At the optPBE-vdW level, trigonal Ba2PbMnO6 [P-3m1] (↑↑↓) shows a net magnetization of 0.1 μ_B/atom. At the rVV10 level, triclinic C4H12F4O2S2Ge2 [P-1] (at 4.5 GPa) shows an electron band mass of 1.21 m_0. At the r²SCAN+rVV10 level, trigonal Ta2Sn3Te10 [P-3m1] shows a formation energy of -0.2 eV per atom. At the SevenNet-l3i5 (machine-learned potential) level, orthorhombic PbCu3S2Se2 [Fmm2] shows an average volume per atom of 22 Å3/atom. According to PBEsol, WC [P4/nmm] (+1.5% biaxial strain in the (100) plane) has an average volume per atom of 10 Å3/atom. When unstrained WC (P-6m2) is measured, the volume is 10.38 Å³/atom (diffraction). At the r2SCAN level, hexagonal SrIr2In9 [P6/mmm] (-1.2% biaxial strain parallel to (11-20)) shows a density of states within about 0.4 eV of the Fermi energy of 0.254 states/eV per atom, a strain energy of 2.453 meV/atom and an average in-plane normal stress (+ tensile, − compressive) of -1.301 GPa. According to LAK, Mg2PN3 [Cmc21] (+1.5% uniaxial strain along [001]) has a photon energy at which the absorption coefficient reaches 10 μm⁻¹ of 5.980 eV, a R(589 nm) of 10.82 %, a refractive index at a wavelength of 589 nm of 1.980, a k at 589 nm of 0.000, a refractive index at a wavelength of 193 nm of 2.638 and a k at 193 nm of 0.406. According to WC, trigonal PtAl5 [P-3m1] has a density of states within about 0.2 eV of the Fermi energy of 0.383 states/eV per atom. At the PET-OMat-S (machine-learned potential) level, tetragonal Fe2Co3Cu3 [P-4m2] (+2% axial strain in the [110] direction) shows an average volume per atom of 11 Å3/atom. According to PBEsol+SOC, CoPt2Pd [P4/mmm] (spins up-up-down-down) has a net magnetization of 0.0 μ_B/atom. According to rMS-RPBEl, UReB3 [P63/mmc] has a density of states within about 0.2 eV of the Fermi energy of 0.684 states/eV per atom. According to PBEsol, tetragonal Hf2Cu2GaSiAs2 [P-4m2] (remark: without LO-TO splitting) has an ω_max(Γ) of 282 1/cm. According to PBEsol, orthorhombic TaNbMn2Cr2 [Imm2] (with the lattice vectors of TaNbV2Cr2) has a net magnetization of 0.4 μ_B/atom. At the PET-OMat-S (machine-learned potential) level, tetragonal IrCoAl2 [P4/mmm] shows an average volume per atom of 13 Å3/atom. According to PBEsol, orthorhombic IrCuZn6 [Pmm2] has a bulk modulus of 137 GPa. At the rev-vdW-DF2 level, 1T-zirconium(IV) telluride (+1.6% axial strain in the [1-100] direction) shows a density of states within about 0.2 eV of the Fermi energy of 0.328 states/eV per atom, a mean Fermi velocity ⟨vF⟩ of 4.536 10⁵ m/s, a strain energy of 1.414 meV/atom and a stress along the uniaxial loading direction (positive for tension) of 1.033 GPa. According to r2SCAN, In3AlP3As [Cm] (-1.2% biaxial strain in the (010) plane) has a lattice parameter along the a axis of 8.174 angstrom, a b lattice parameter of 8.328 angstrom, a c-axis lattice parameter of 7.056 angstrom, a theoretical density of 4.564 g/cc, a mean nearest-neighbour (NN) spacing of 2.442 angstrom and a shortest Al nearest-neighbour distance of 2.359 angstrom. According to PBEsol, trigonal Ni7Cu2 [P-31m] (at 8 GPa) has a volumetric strain of -3.371 %. At the MACE-MPA-0 (machine-learned potential) level, trigonal Cu2Ag7 [P-31m] (at 12 GPa) shows an average volume per atom of 15 Å3/atom. At the PBEsol level, hexagonal TaNbCo4 [P-6m2] shows a net magnetization of 0.2 μ_B/atom. According to HISS, monoclinic Ba2Pt6Si [C2/m] has a calculated bandgap energy of 0.0 eV. At the AM05 level, tetragonal La2Hf2O5Se2 [I4/mmm] (remark: doubtful: it includes the strain energy of another functional's geometry) shows a formation energy of -3.1 eV per atom. According to AM05, tetragonal La5As4P [I4/mmm] has a calculated bandgap energy of 0.0 eV. At the LAK level, cubic Cr3Ge [Pm-3n] shows an average volume per atom of 12 Å3/atom. At the MS-PBEl level, monoclinic CrRu2Rh6 [C2/m] (+2.4% biaxial (001) strain at constant perpendicular cell length) shows a density of states within about 0.2 eV of the Fermi energy of 1.131 states/eV per atom. At the PBEsol level, orthorhombic YSc3In2N6 [Amm2] (-2.4% biaxial strain parallel to (001)) (remark: doubtful) shows an electron band mass of 0.33 m_0. According to LDA, hexagonal ScTiPbN [P-6m2] (remark: doubtful: it includes the strain energy of another functional's geometry) has a formation energy of -1.4 eV per atom. At the r2SCAN level, tetragonal yttrium orthoniobate [I41/a] (+1% biaxial strain parallel to (001)) (remark: doubtful) shows a hole effective mass mh* harmonically averaged over directions of 2.153 m_0. At the HSE06 level, Na3PSe4 [Pmn21] (on the lattice of Ag3PSe4) shows a calculated bandgap energy of 2.2 eV. At the r2SCAN level, rhombohedral CaHfO3 (calcium hafnium oxide) [R-3] shows an average volume per atom of 13 Å3/atom. At the HISS level, tetragonal Mn2Pt10AsP [I4/mmm] (nonmagnetic calculation) shows a density of states within about 0.4 eV of the Fermi energy of 0.265 states/eV per atom and a total energy relative to the ferromagnetically initialized calculation of 4721 meV per Mn atom. According to r2SCAN, cubic Re7Fe [Fm-3m] has a net magnetization of 0.2 μ_B/atom.